Simulation summary

* Sr8CaCu7F32 (space group Immm, no. 71): r²SCAN+U (remark: the magnetic order is undecided) net spin moment 0.02 μB/atom
* Zr2NiP (space group P21/m), (012) surface, no spin: DFT-r2SCAN surface energy per unit area 1.69 J/m²
* V4S9Br4 (space group P4/nmm, no. 129): DFT-r2SCAN elongation of the Wulff polyhedron 1, proportion of the equilibrium particle surface occupied by the dominant facet type 79 %
* AgTa3O8 (space group Ibam, no. 72): DD-RSH-CAM with spin-orbit coupling theoretical band gap 4.60 eV
* Rb2InGe4As7 (space group Pmn21): r²SCAN+rVV10 crystallographic density Dx 4.70 g/cm³, energy relative to competing phases 131 meV/atom, E_coh 3.16 eV/atom, total DOS at the Fermi energy 0.12 per eV per atom
* CaNi6Si4 (space group P-6m2, no. 187), (20-21) surface, spin-unpolarized: DFT-r2SCAN surface energy per unit area 1.53 J/m²
* β-HfMo2O8, (110) surface: DFT-r2SCAN ionization potential 9.23 eV
* SmRhBi (space group Pnma), (210) surface: DFT-r2SCAN surface energy per unit area 0.89 J/m²
* Cr4Sn3Ru(PO4)8 (space group Cm, no. 8): DFT-HSE06 crystallographic density Dx 4.18 g/cm³, energy relative to competing phases 118 meV/atom
* CaCu2O3 (space group Pmmn, no. 59): DFT-r2SCAN B0 74 GPa
* Sc2MgN (space group R-3m): DFT-r2SCAN crystallographic density Dx 3.01 g/cm³, energy relative to competing phases 34 meV/atom, E_coh 4.72 eV/atom, total DOS at the Fermi energy 0.48 per eV per atom
* LaFeGe3 (space group I4mm, no. 107): DFT-r2SCAN net spin moment 0.24 μB/atom
* Zr4CoCu3 (space group Pmm2, no. 25): DFT-r2SCAN cell volume per atom 17.3 Å3/atom
* GaGeSe (space group R-3m, no. 166): HSEsol cell volume per atom 24.1 Å3/atom
* Cd(C4H4N2)(SCN)2 (space group P21/m, no. 11): a fit to the RPA's screening (on r²SCAN's bands) inverse screening length 1.27 Å⁻¹
* face-centered cubic Zr, (100) surface: DFT-r2SCAN fluorine adsorption energy calculated with the r²SCAN functional -2.603 eV
* B2C18O4F12 (space group P21/c, no. 14): DFT-HSE06 theoretical band gap 1.93 eV
* La17MnSn6O36 (space group P1, no. 1): DFT-r2SCAN crystallographic density Dx 5.96 g/cm³, energy relative to competing phases 122 meV/atom, E_coh 6.25 eV/atom
* SrYScTe4 (space group Pnma, no. 62), (100) surface, against: water: r²SCAN+rVV10 IE (semilocal DFT) 4.32 eV, electron affinity at the semilocal level 3.61 eV
* Ta2C (space group R-3m, no. 166): DFT-r2SCAN E_f -0.53 eV/atom [experiment: Ta2C (P-3m1): formation enthalpy = -51 kcal/mol (298 K)]
* Ba3Sn2 (space group P4/mbm), (111) surface: DFT-r2SCAN surface energy per unit area 0.50 J/m²
* D03 Fe3Ga (space group Fm-3m): DFT-r2SCAN maximum on-site magnetic moment 2.71 μB, spontaneous magnetization 1.84 T, abs((N_↑ − N_↓)/(N_↑ + N_↓)) at EF 72 %, FM stabilisation energy against the most favourable competing order 112 meV per magnetic atom [experiment: ordered moment = 1.7 μB (for Fe)]
* Sr16Co7InNb8O48 (space group Fm-3m, no. 225): r²SCAN+U crystallographic density Dx 5.96 g/cm³, energy relative to competing phases 14 meV/atom
* Mg2CdTeSe2 (space group Imm2, no. 44): r²SCAN+rVV10 theoretical band gap 1.99 eV